DFT results

formula  space group  theory  result  lab value
bismuth trioxide (Bi$_2$O$_3$)  P2$_1$/c  r2SCAN shifted to the HSE06 gap  refractive index at long wavelengths 2.35; electronic permittivity 5.53; refractive index at 589 nm 2.46; birefringence at long wavelengths 0.082; birefringence at 589 nm 0.101; Abbe number 17  Bi2O3 (monoclinic, P21/c): refractive index 2.45 (at 589 nm, only one index listed)
Cs3Ce3ThTe8  R-3m  r2SCAN+rVV10 shifted to the HSE06 gap  refractive index at long wavelengths 2.28; electronic permittivity 5.19; refractive index at 589 nm 2.46; birefringence at long wavelengths 0.142; birefringence at 589 nm 0.238; onset of direct absorption at 1 per μm 2.16 eV  -
Ba2P2O7  Amm2  r2SCAN shifted to the HSE06 gap  refractive index at long wavelengths 1.62; electronic permittivity 2.62; refractive index at 589 nm 1.63; birefringence at long wavelengths 0.011; birefringence at 589 nm 0.011; Abbe number 73  -
CsPbPO$_4$  Pnma  r2SCAN shifted to the HSE06 gap + SOC  refractive index at long wavelengths 1.81; electronic permittivity 3.29; refractive index at 589 nm 1.85; birefringence at long wavelengths 0.026; birefringence at 589 nm 0.030; Abbe number 31  -
PtGeSe$_4$  C2/m  r2SCAN+rVV10 shifted to the HSE06 gap  refractive index at long wavelengths 3.74; electronic permittivity 14.0; refractive index at 589 nm 4.50; birefringence at long wavelengths 0.249; birefringence at 589 nm 1.007; onset of direct absorption at 1 per μm 1.43 eV  -
NaLa$_3$SiS$_7$  P6$_3$  r2SCAN shifted to the HSE06 gap  refractive index at long wavelengths 2.43; electronic permittivity 5.89; refractive index at 589 nm 2.56; birefringence at long wavelengths 0.011; birefringence at 589 nm 0.012; Abbe number 14  -
NaTeF5  Pnma  r2SCAN shifted to the HSE06 gap  refractive index at long wavelengths 1.52; electronic permittivity 2.30; refractive index at 589 nm 1.53; birefringence at long wavelengths 0.086; birefringence at 589 nm 0.092; Abbe number 48  -
C$_4$H$_3$KO$_4$  Pbcm  r2SCAN+rVV10 shifted to the HSE06 gap  refractive index at long wavelengths 1.63; electronic permittivity 2.67; refractive index at 589 nm 1.66; birefringence at long wavelengths 0.339; birefringence at 589 nm 0.379; Abbe number 31  -
MnSc$_2$TiO$_6$  R3  r2SCAN+U shifted to the HSE06 gap  refractive index at long wavelengths 2.13; electronic permittivity 4.54; refractive index at 589 nm 2.20; birefringence at long wavelengths 0.060; birefringence at 589 nm 0.064; Abbe number 21  -
C$_5$H$_9$Br$_4$FeN$_2$  P2$_1$  r2SCAN+rVV10 shifted to the HSE06 gap  refractive index at long wavelengths 1.79; electronic permittivity 3.21; refractive index at 589 nm 1.86; birefringence at long wavelengths 0.034; birefringence at 589 nm 0.034; Abbe number 12  -
C$_{18}$H$_{22}$MgO$_{14}$  P-1  r2SCAN+rVV10 shifted to the HSE06 gap  refractive index at long wavelengths 1.72; electronic permittivity 2.95; refractive index at 589 nm 1.76; birefringence at long wavelengths 0.406; birefringence at 589 nm 0.467; Abbe number 22  -
HgGeS$_3$  P-1  r2SCAN+rVV10 shifted to the HSE06 gap  refractive index at long wavelengths 2.47; electronic permittivity 6.10; refractive index at 589 nm 2.62; birefringence at long wavelengths 0.306; birefringence at 589 nm 0.341; Abbe number 12  -
LaMgH$_5$  Cmcm  r2SCAN shifted to the HSE06 gap  refractive index at long wavelengths 2.42; electronic permittivity 5.85; refractive index at 589 nm 2.60; birefringence at long wavelengths 0.103; birefringence at 589 nm 0.131; onset of direct absorption at 1 per μm 2.94 eV  -
caesium manganese bromide (CsMnBr$_3$)  P6$_3$/mmc  r2SCAN+U+rVV10 shifted to the HSE06 gap  refractive index at long wavelengths 1.84; electronic permittivity 3.39; refractive index at 589 nm 1.88; birefringence at long wavelengths 0.016; birefringence at 589 nm 0.017; Abbe number 32  -
Ag$_2$ZnZr$_2$F$_{14}$  C2/m  r2SCAN shifted to the HSE06 gap  refractive index at long wavelengths 1.70; electronic permittivity 2.87; refractive index at 589 nm 1.80; birefringence at long wavelengths 0.401; birefringence at 589 nm 0.589; Abbe number 6.4  -
NH4Sc(NH3)F4  C2  r2SCAN+rVV10 shifted to the HSE06 gap  refractive index at long wavelengths 1.49; electronic permittivity 2.21; refractive index at 589 nm 1.50; birefringence at long wavelengths 0.032; birefringence at 589 nm 0.033; Abbe number 82  -
Bi2Te3  P-3m1  r2SCAN+rVV10 shifted to the HSE06 gap  refractive index at long wavelengths 4.64; electronic permittivity 21.5; refractive index at 589 nm 7.23; birefringence at long wavelengths 0.203; birefringence at 589 nm 0.475; onset of direct absorption at 1 per μm 1.22 eV  Bi2Te3 (R-3m): refractive index 9.2 (single crystal, at 11000 nm, 118 K, infrared), electronic permittivity 85 (in the basal plane)
Ac$_2$IrO$_6$  P2$_1$/c  r2SCAN shifted to the HSE06 gap  refractive index at long wavelengths 2.35; electronic permittivity 5.50; refractive index at 589 nm 2.86; birefringence at long wavelengths 0.099; birefringence at 589 nm 0.440; onset of direct absorption at 1 per μm 2.14 eV  -
Ba2Ru3O9(OH)  P212121  r2SCAN shifted to the HSE06 gap  refractive index at long wavelengths 2.63; electronic permittivity 6.90; refractive index at 589 nm 3.68; birefringence at long wavelengths 0.481; birefringence at 589 nm 1.316; onset of direct absorption at 1 per μm 1.79 eV  -
K₃Ca₂UTe₆  C2/m, No. 12  r2SCAN+rVV10 shifted to the HSE06 gap  refractive index at long wavelengths 2.52; electronic permittivity 6.37; refractive index at 589 nm 2.48; birefringence at long wavelengths 0.167; birefringence at 589 nm 0.323; onset of direct absorption at 1 per μm 1.64 eV  -
NaBiZn2F8  Cmmm  r2SCAN shifted to the HSE06 gap + SOC  refractive index at long wavelengths 1.60; electronic permittivity 2.56; refractive index at 589 nm 1.62; birefringence at long wavelengths 0.027; birefringence at 589 nm 0.027; Abbe number 35  -
Cs$_2$VCl$_4$  I4/mmm  r2SCAN+U+rVV10 shifted to the HSE06 gap  refractive index at long wavelengths 1.70; electronic permittivity 2.89; refractive index at 589 nm 1.72; birefringence at long wavelengths 0.005; birefringence at 589 nm 0.005; Abbe number 45  -
Fr$_4$PoS  P4/mmm  r2SCAN shifted to the HSE06 gap + SOC  refractive index at long wavelengths 2.06; electronic permittivity 4.25; refractive index at 589 nm 2.31; birefringence at long wavelengths 0.031; birefringence at 589 nm 0.114; onset of direct absorption at 1 per μm 1.80 eV  -
Sr$_3$GaP$_3$  Cmce  r2SCAN+rVV10 shifted to the HSE06 gap  refractive index at long wavelengths 2.78; electronic permittivity 7.74; refractive index at 589 nm 3.27; birefringence at long wavelengths 0.100; birefringence at 589 nm 0.272; onset of direct absorption at 1 per μm 1.75 eV  -
Cs₂CeCl₄F₂  C2/m, No. 12  r2SCAN+rVV10 shifted to the HSE06 gap  refractive index at long wavelengths 1.71; electronic permittivity 2.91; refractive index at 589 nm 1.75; birefringence at long wavelengths 0.103; birefringence at 589 nm 0.135; Abbe number 20  -
SnAs$_2$Se$_4$  R-3m  r2SCAN+rVV10 shifted to the HSE06 gap  refractive index at long wavelengths 5.74; electronic permittivity 33.0; refractive index at 589 nm 5.76; birefringence at long wavelengths 0.345; birefringence at 589 nm 1.847; onset of direct absorption at 1 per μm 0.84 eV  -
K₃Sm₂ErSe₆  C2/m, No. 12  r2SCAN+rVV10 shifted to the HSE06 gap  refractive index at long wavelengths 2.29; electronic permittivity 5.23; refractive index at 589 nm 2.44; birefringence at long wavelengths 0.132; birefringence at 589 nm 0.183; Abbe number 11  -
Ca2Cu2ThS5  C2/m  r2SCAN shifted to the HSE06 gap  refractive index at long wavelengths 2.54; electronic permittivity 6.44; refractive index at 589 nm 2.78; birefringence at long wavelengths 0.124; birefringence at 589 nm 0.162; onset of direct absorption at 1 per μm 1.92 eV  -
C$_{26}$H$_{22}$N$_4$O$_{10}$Zn$_2$  P-1  r2SCAN+rVV10 shifted to the HSE06 gap  refractive index at long wavelengths 1.75; electronic permittivity 3.06; refractive index at 589 nm 1.79; birefringence at long wavelengths 0.268; birefringence at 589 nm 0.303; Abbe number 21  -
C$_{14}$H$_{12}$Cl$_2$N$_2$O$_2$Os  C2/c  r2SCAN+rVV10 shifted to the HSE06 gap  refractive index at long wavelengths 1.88; electronic permittivity 3.53; refractive index at 589 nm 1.95; birefringence at long wavelengths 0.358; birefringence at 589 nm 0.426; Abbe number 16  -
Ba$_2$VO(PO$_4$)$_2$  C2/c  r2SCAN+U shifted to the HSE06 gap  refractive index at long wavelengths 1.69; electronic permittivity 2.86; refractive index at 589 nm 1.71; birefringence at long wavelengths 0.062; birefringence at 589 nm 0.065; Abbe number 52  -
Ra$_2$Ca$_2$Bi$_2$S  I4/mmm  r2SCAN shifted to the HSE06 gap + SOC  refractive index at long wavelengths 3.23; electronic permittivity 10.4; refractive index at 589 nm 3.84; birefringence at long wavelengths 0.249; birefringence at 589 nm 0.530; onset of direct absorption at 1 per μm 0.57 eV  -